First-principles data

compound & symmetry & case & theory & remark & result & experimental value \\
\hline
Hg2Ge2SeS & Fmm2 & - & r2SCAN & doubtful: it includes the strain energy of another functional's geometry & formation energy -0.10 eV per atom & - \\
hexagonal WSe2 & P-6m2, no. 187 & under biaxial strain of -1.5% in the (0001) plane & rev-vdW-DF2 & doubtful & hole mass (harmonic mean over directions) 0.626 m_e & WSe2 (single layer, P63/mmc): hole mass 0.54 m_e (monolayer, film, ARPES) \\
monoclinic W3TaC2N2 & Cm, no. 8 & uniaxially strained by +1.6% along [001] & r2SCAN & - & density of states within about 0.2 eV of the Fermi level 0.219 states/eV per atom; energy relative to the unstrained cell 5.062 meV/atom; uniaxial stress, positive in tension 9.609 GPa & - \\
Ga2Se2S & Cm & on the lattice of Sb2Se2S & rev-vdW-DF2 & doubtful: a control may not isolate what it is meant to, or may not be quite as described & bulk modulus 14 GPa & - \\
tetragonal CuLaSe & P4/nmm, no. 129 & lattice parameters set to LaAuSe values & MS0 & - & density of states within about 0.2 eV of the Fermi level 0.081 states/eV per atom & - \\
cubic NiPtFe6 & Fm-3m, no. 225 & - & PBEsol & - & Poisson's ratio (Hill average) 0.354 & - \\
trigonal Ga3InP4 & P3m1, no. 156 & under biaxial strain of -3% in the (10-10) plane & GAM & - & hole mass (harmonic mean over directions) 0.381 m_e & - \\
SnCd4Te5 & R3m & - & evGW@r²SCAN & - & calculated smallest direct gap 1.666 eV & - \\
rhombohedral ZrTiHfS3Se3 & R3, no. 146 & - & HSE06+D3(BJ) & doubtful: it includes the strain energy of another functional's geometry & formation energy -1.58 eV per atom & - \\
Ta7Cr6 & R-3m & - & MACE-MPA-0 (machine-learned potential) & - & lowest optical phonon at the zone centre (negative if imaginary) 44.94 cm⁻¹ & - \\
monoclinic C10H8I2N2Ni & C2/c, no. 15 & - & r²SCAN+rVV10 & doubtful & mean electron effective mass 3.19 electron masses & - \\
cubic GaAu2Mn & Fm-3m, no. 225 & - & LDA+SOC & - & density of states within about 0.2 eV of the Fermi level 0.438 states/eV per atom; largest spin moment on one atom 3.658 μB; largest orbital moment on one atom, in size 0.015 μB & - \\